MACE-MPA-0 (machine-learned potential) predicts that Fe2CoNi2 [I4mm] has an elastic stiffness constant C44 of 119.4 GPa.
As measured, Au (Fm-3m) has a C44 of 42 GPa (fcc, 298 K), a Poisson's ratio of 0.44 (polycrystal, 295 K), a longitudinal speed of sound of 3240 m/s (293 K, hard drawn), a transverse speed of sound of 1.2 km/s (polycrystal, 295 K) and a Debye temperature of 175 K (resistivity, electrical conductivity). rVV10 predicts that Au has an elastic stiffness constant C44 of 23.65 GPa, a VRH Poisson's ratio of 0.440, a longitudinal wave speed c_L in a polycrystal of 2.953 km s⁻¹, a polycrystalline transverse sound velocity of 0.964 km s⁻¹ and a Debye temperature Θ_D from the average sound velocity of 123.1 K.
DFT (PBEsol) predicts that InAuSb2 [P3m1] has an elastic stiffness constant C44 of 8.38 GPa.
SevenNet-l3i5 (machine-learned potential) gives BaAl4Si3 [P4/mmm] (on the lattice of BaMg4Si3) an elastic stiffness constant C44 of 5.69 GPa, a VRH Poisson's ratio of 0.356, a longitudinal wave speed c_L in a polycrystal of 3.230 km s⁻¹, a polycrystalline transverse sound velocity of 1.528 km s⁻¹ and a Debye temperature Θ_D from the average sound velocity of 179.8 K.
EAM (force field) gives CoNi2Cu2 [R3m] an elastic stiffness constant C44 of 57.92 GPa.
PET-OMAD-S (machine-learned potential) predicts that Sn3PtS8 [R-3m] has an elastic stiffness constant C44 of 22.52 GPa.
PET-OMat-S (machine-learned potential) gives TaMoN2 [P-6] an elastic stiffness constant C44 of 138.4 GPa.
MACE-MPA-0 (machine-learned potential) predicts that Sr2InPO6 [P4/mmm] has an elastic stiffness constant C44 of 62.88 GPa, a VRH Poisson's ratio of 0.238, a longitudinal wave speed c_L in a polycrystal of 6.368 km s⁻¹, a polycrystalline transverse sound velocity of 3.734 km s⁻¹ and a Debye temperature Θ_D from the average sound velocity of 529.0 K.